Computed values

r2SCAN meta-GGA predicts that Zn3Sb2 (Pn-3m) (external pressure of 4.5 GPa) has a volume per atom of 23.1 A^3/atom.
GGA-PBEsol gives Pb2HfTaO6 (P4/mmm) (biaxially strained by +1% in the (001) plane) a volume per atom of 13.7 A^3/atom.
PET-OMat-S+D3(BJ) (machine-learned potential) predicts that Mg3CdZn2O6 (P3m1) has a volume per atom of 10.2 A^3/atom.
Measurements on Gd2O2Se (P-3m1) find a volume of 17.81 Å³/atom (diffraction). MACE-MPA-0+D3(BJ) (machine-learned potential) gives Gd2O2Se (I4/mmm) a volume per atom of 17.8 A^3/atom.
GGA-PBEsol predicts that TaWO5 (Amm2) has a volume per atom of 13.5 A^3/atom.
rev-vdW-DF2 gives HfMoPb2S4 (P-6m2) (+1.5% [1-100] uniaxial strain) a volume per atom of 22.7 A^3/atom.
PET-OMAD-S+D3(BJ) (machine-learned potential) predicts that BaPbZr2O6 (Amm2) (biaxially strained by -2% in the (100) plane) has a volume per atom of 13.8 A^3/atom.
PET-OMAD-S (machine-learned potential) gives V6AsN2 (P312) a volume per atom of 12.0 A^3/atom.
GGA-PBE predicts that ZrCS (C2/m) (biaxially strained by +2% in the (001) plane) has a volume per atom of 15.6 A^3/atom.
SevenNet-l3i5 (machine-learned potential) gives Ag2InGaTe4 (Aem2) a volume per atom of 33.6 A^3/atom.
GGA-PBEsol gives BaCaZr2O6 (P4/mmm) (started as P4/mmm (form 1)) a volume per atom of 14.3 A^3/atom.
GGA-PBEsol predicts that Ta2WNbP4 (P3m1) has a volume per atom of 15.2 A^3/atom.
SCAN predicts that Na2BiSbO6 (R3) has a volume per atom of 13.5 A^3/atom.
MACE-MPA-0 (machine-learned potential) predicts that Sr2TiPbO6 (Amm2) (external pressure of 12 GPa) has a volume per atom of 13.1 A^3/atom.
PET-OMat-S (machine-learned potential) predicts that Sc4InAl2N7 (R3m) (+0.75% [1-100] uniaxial strain) has a volume per atom of 10.9 A^3/atom.
SevenNet-0 (machine-learned potential) predicts that Mn3CoCu2Al6 (P4/mmm) (external pressure of 10 GPa) has a volume per atom of 12.0 A^3/atom.
GGA-PBEsol gives ZrSi4C5 (I-4) a volume per atom of 11.4 A^3/atom.
PET-OMat-S (machine-learned potential) gives Cu2Co3Ni3 (R-3m) a volume per atom of 11.1 A^3/atom.
Experiment gives CdSe (P63mc) a volume of 28.05 Å³/atom (diffraction). GGA-PBEsol predicts that CdSe (P3121) has a volume per atom of 24.5 A^3/atom.
PBE+D3(BJ) gives Mo2V2S5Se3 (P3m1) (-1.6% [1-100] uniaxial strain) a volume per atom of 17.7 A^3/atom.
In experiments on As (R-3m), the volume is 21.52 Å³/atom (299 K, diffraction). GGA-PBEsol predicts that As (Pm-3m) has a volume per atom of 19.5 A^3/atom.
Experiment gives MnZn3 (Pm-3m) a volume of 14.38 Å³/atom (diffraction). PET-OMat-S (machine-learned potential) gives MnZn3 (P-6m2) (remark: not the ground state) a volume per atom of 14.3 A^3/atom.
EAM (force field) predicts that PdNi2 (P-3m1) has a volume per atom of 12.5 A^3/atom.
PET-OMat-S (machine-learned potential) gives Ga3In3N4As2 (Cm) a volume per atom of 17.5 A^3/atom.
PET-MAD-S 1.6 (machine-learned potential) predicts that MnCo (P-6m2) (-3% [0001] uniaxial strain) has a volume per atom of 10.0 A^3/atom.
DFT-LDA gives BaSrRu2O6 (Imm2) (biaxially strained by +1% in the (001) plane) a volume per atom of 12.0 A^3/atom.
optB88-vdW gives YTaIBr7 (P1) a volume per atom of 33.1 A^3/atom.
GGA-PBEsol predicts that TiNb2CN2 (P3m1) has a volume per atom of 10.3 A^3/atom.
GGA-PBEsol predicts that NaCl-type BaO has a volume per atom of 20.9 A^3/atom.
PET-OMat-S (machine-learned potential) predicts that GdFe2 (F-43m) has a volume per atom of 15.9 A^3/atom.
GGA-PBE gives ordered Ge0.8125Sn0.1875 (Cm) a volume per atom of 26.2 A^3/atom.
PBE+D3(BJ)+SOC gives Li5BiO (F-43m) (external pressure of 4 GPa) a volume per atom of 14.7 A^3/atom.